First-principles data

GdCoNi4 (Cmmm, orthorhombic) was studied in PET-OMat-S (machine-learned potential), where its enthalpy of formation equals -0.24 eV/atom.

orthorhombic Sr$_2$Si was studied in PET-OMAD-S (machine-learned potential), where its enthalpy of formation equals -0.40 eV/atom. Experimentally, it has a formation enthalpy of -119.1 kJ/mol (powder, 298 K, Knudsen effusion mass spectrometry and weight loss).